First-principles data

Q: What does MS1 give for Fe2C [I4/mcm, no. 140]?
A: The net spin moment is 1.34 μ_B/atom.
Experimentally, Fe2C (ε) has a saturation moment per atom of 1.15 μB.

Task: estimate the GGA-PBEsol result for Co2AlPb2 [P-3m1, no. 164].
Answer: C33 60.00 GPa, C44 10.16 GPa and Poisson's ratio from the Hill-averaged bulk and shear moduli 0.342

Q: What does DFT-LDA give for AlPSiS [P3m1]?
A: The lowest Γ-point phonon frequency excluding acoustic modes (imaginary reported as negative) is 90.64 cm-1.

Q: What does HLE17 give for Na9NTe3 [Pm-3m]?
A: The average electron effective mass is 0.23 m_0.

Task: estimate the SG4 result for CdPb4SeTe4 [Imm2, no. 44].
Answer: E_f -0.35 eV atom⁻¹

Q: What does WC give for KNp2Te6 [Immm, no. 71] (under biaxial strain of +3% in the (001) plane) (remark: doubtful: the k-mesh, or the interpolation on it, may be too coarse)?
A: The largest atomic spin magnetic moment is 3.391 μ_B.

Q: What does HSE give for SrSn3Ti4O12 [Amm2, no. 38] ([010] axis strained uniaxially by -1%)?
A: The calculated minimum direct band gap is 2.395 eV.

Task: estimate the HSE06+D3 result for RhTeCl [C2/m, no. 12].
Answer: calculated electronic band gap 1.75 eV
In the lab, it shows a band gap of 0.7 eV (295 K, transmission EELS excitation onset).

Q: What does GGA-PBEsol give for Ca5MgTe5S [Cm, no. 8] (under biaxial strain of +1.5% in the (100) plane)?
A: The cell volume per atom is 29.4 Å^3/atom.

Q: What does r²SCAN+D3(BJ) give for C6H8N2O2 [P21/c] (at 1.5 GPa)?
A: The cell volume per atom is 7.8 Å^3/atom.
In experiments on C6H8N2O2 (P21/c) at ambient pressure, the volume is 9.31 Å³/atom (293 K, diffraction).

Q: What does r²SCAN give for RhPt5 [Cmmm] (on the lattice of RhRu5)?
A: The B_0 is 457 GPa.

Q: What does r²SCAN+rVV10 give for PtNi3Se6 [R3, no. 146]?
A: The E_f is -0.31 eV atom⁻¹.

Q: What does mBEEF give for Hf8Si [I4/mmm, no. 139]?
A: The calculated electronic band gap is 0.00 eV.

Q: What does PET-OMat-S (machine-learned potential) give for Ba2LaAu [Pmmn, no. 59]?
A: The B_0 is 16 GPa.

Q: What does GGA-PBEsol give for AgCuAlInSe4 [I-4, no. 82]?
A: The Hill-averaged shear modulus G_H is 19.95 GPa, the modulus of elasticity (Hill average) is 54.16 GPa, the C11 is 79.72 GPa, the C12 is 56.38 GPa, the C13 is 54.58 GPa and the C33 is 79.39 GPa.

Task: estimate the HSE06+D3 result for GeH4 [I-43m, no. 217] (pressurized to 1 GPa).
Answer: cell volume per atom 12.8 Å^3/atom